Simulation summary

1. HfZr (R-3m): r²SCAN longitudinal wave velocity of the polycrystalline aggregate 3.917 km/s, aggregate shear-wave velocity VS 2.014 km/s, Debye temperature from elastic constants 236.5 K
2. TiCo2Hg (Fm-3m): PET-OMat-S (machine-learned potential) longitudinal wave velocity of the polycrystalline aggregate 4.390 km/s, aggregate shear-wave velocity VS 1.939 km/s, Debye temperature from elastic constants 270.4 K
3. HgY (Pm-3m), cell parameters taken from MgY: MACE-MPA-0 (machine-learned potential) longitudinal wave velocity of the polycrystalline aggregate 2.862 km/s, aggregate shear-wave velocity VS 1.491 km/s, Debye temperature from elastic constants 164.4 K
4. ScSi3 (Pm-3m): LDA longitudinal wave velocity of the polycrystalline aggregate 6.923 km/s, aggregate shear-wave velocity VS 3.789 km/s, Debye temperature from elastic constants 512.3 K
5. B1 indium nitride: MACE-MPA-0 (machine-learned potential) longitudinal wave velocity of the polycrystalline aggregate 5.986 km/s, aggregate shear-wave velocity VS 3.373 km/s, Debye temperature from elastic constants 475.9 K [measured: InN (P63mc): Debye temperature 660 K (298 K)]
6. lithium oxide (Fm-3m): PET-OMAD-S (machine-learned potential) longitudinal wave velocity of the polycrystalline aggregate 9.129 km/s, aggregate shear-wave velocity VS 5.807 km/s, Debye temperature from elastic constants 950.3 K
7. FeIr3 (Pm-3m): PET-OMat-S (machine-learned potential) (remark: not the ground state) longitudinal wave velocity of the polycrystalline aggregate 4.384 km/s, aggregate shear-wave velocity VS 2.913 km/s, Debye temperature from elastic constants 394.3 K
8. Eu2HgAl (Fm-3m): PET-OMat-S (machine-learned potential) longitudinal wave velocity of the polycrystalline aggregate 2.816 km/s, aggregate shear-wave velocity VS 1.620 km/s, Debye temperature from elastic constants 175.1 K
9. cubic perovskite CsHgF3 (Pm-3m): PET-MAD-S 1.6 (machine-learned potential) longitudinal wave velocity of the polycrystalline aggregate 3.480 km/s, aggregate shear-wave velocity VS 1.627 km/s, Debye temperature from elastic constants 203.3 K
10. B1 indium arsenide: PET-OMAD-S (machine-learned potential) longitudinal wave velocity of the polycrystalline aggregate 3.858 km/s, aggregate shear-wave velocity VS 1.941 km/s, Debye temperature from elastic constants 229.1 K [measured: InAs (F-43m): longitudinal speed of sound 4.28 km/s, transverse speed of sound 2.35 km/s, Debye temperature 249 K (bulk value)]
11. Ge4Se3S (Pm-3m): MACE-MPA-0 (machine-learned potential) longitudinal wave velocity of the polycrystalline aggregate 4.541 km/s, aggregate shear-wave velocity VS 2.532 km/s, Debye temperature from elastic constants 298.9 K
12. rock-salt tin telluride (Fm-3m): GGA-PBEsol longitudinal wave velocity of the polycrystalline aggregate 3.677 km/s, aggregate shear-wave velocity VS 2.173 km/s, Debye temperature from elastic constants 228.4 K [measured: longitudinal speed of sound 3005 m/s, transverse speed of sound 1838 m/s, or 1.838 km/s, Debye temperature 150 K (rock salt, 300 K)]
13. Al4PAs3 (Amm2): GGA-PBE longitudinal wave velocity of the polycrystalline aggregate 6.184 km/s, aggregate shear-wave velocity VS 3.547 km/s, Debye temperature from elastic constants 413.5 K
14. Pm (Fm-3m): MACE-MPA-0 (machine-learned potential) longitudinal wave velocity of the polycrystalline aggregate 2.969 km/s, aggregate shear-wave velocity VS 1.762 km/s, Debye temperature from elastic constants 178.3 K
15. PbTaSbO6 (F-43m): SevenNet-0+D3(BJ) (machine-learned potential) longitudinal wave velocity of the polycrystalline aggregate 5.763 km/s, aggregate shear-wave velocity VS 2.742 km/s, Debye temperature from elastic constants 382.0 K
16. B1 scandium nitride: PET-MAD-S 1.6 (machine-learned potential) longitudinal wave velocity of the polycrystalline aggregate 9.937 km/s, aggregate shear-wave velocity VS 6.263 km/s, Debye temperature from elastic constants 916.4 K [measured: Debye temperature 721 K]
17. cubic barium zirconate: SevenNet-l3i5 (machine-learned potential) longitudinal wave velocity of the polycrystalline aggregate 6.690 km/s, aggregate shear-wave velocity VS 3.853 km/s, Debye temperature from elastic constants 511.8 K [measured: Debye temperature 544 K (from elastic constants, ultrasonic pulse echo)]
18. WNb (Pm-3m): PET-OMat-S (machine-learned potential) longitudinal wave velocity of the polycrystalline aggregate 4.738 km/s, aggregate shear-wave velocity VS 2.044 km/s, Debye temperature from elastic constants 266.7 K
19. CsCl-type cesium iodide (Pm-3m): PET-OMAD-S (machine-learned potential) longitudinal wave velocity of the polycrystalline aggregate 2.203 km/s, aggregate shear-wave velocity VS 1.311 km/s, Debye temperature from elastic constants 120.9 K [measured: longitudinal speed of sound 2.225 km/s (CsCl type, 286 K, Hill average from single-crystal constants, ultrasonic pulse), transverse speed of sound 1.276 km/s (CsCl type, 286 K, Hill average from single-crystal constants, ultrasonic pulse), Debye temperature 102 K]
20. magnesium chromite (Fd-3m), cell parameters taken from MgTi2O4: CHGNet 0.3.0 (machine-learned potential) longitudinal wave velocity of the polycrystalline aggregate 6.787 km/s, aggregate shear-wave velocity VS 3.305 km/s, Debye temperature from elastic constants 496.3 K
21. LaPb3 (Pm-3m), cell parameters taken from LaSn3: MACE-MPA-0 (machine-learned potential) longitudinal wave velocity of the polycrystalline aggregate 3.434 km/s, aggregate shear-wave velocity VS 1.684 km/s, Debye temperature from elastic constants 186.2 K
22. niobium nitride (P63mc): GGA-PBE longitudinal wave velocity of the polycrystalline aggregate 6.575 km/s, aggregate shear-wave velocity VS 2.681 km/s, Debye temperature from elastic constants 381.9 K [measured: NbN (hexagonal epsilon-NbN, P63/mmc): longitudinal speed of sound 8.77 km/s (ceramic, 300 K, ultrasonic interferometry), transverse speed of sound 4.91 km/s (ceramic, 300 K, ultrasonic interferometry), Debye temperature 738 K (ceramic, 300 K, from elastic constants, ultrasonic interferometry)]
23. rock-salt TiC (Fm-3m): CHGNet 0.3.0 (machine-learned potential) longitudinal wave velocity of the polycrystalline aggregate 9.181 km/s, aggregate shear-wave velocity VS 4.586 km/s, Debye temperature from elastic constants 706.9 K [measured: longitudinal speed of sound 10.12 km/s (ceramic, ultrasonic pulse-echo), transverse speed of sound 6.1 km/s (ceramic, 96% dense, pulse-echo ultrasonic), Debye temperature 940 K (from elastic constants, per gram-atom basis, average or preferred value)]
24. CuBaF3 (Pm-3m): SevenNet-0 (machine-learned potential) longitudinal wave velocity of the polycrystalline aggregate 3.974 km/s, aggregate shear-wave velocity VS 1.583 km/s, Debye temperature from elastic constants 214.4 K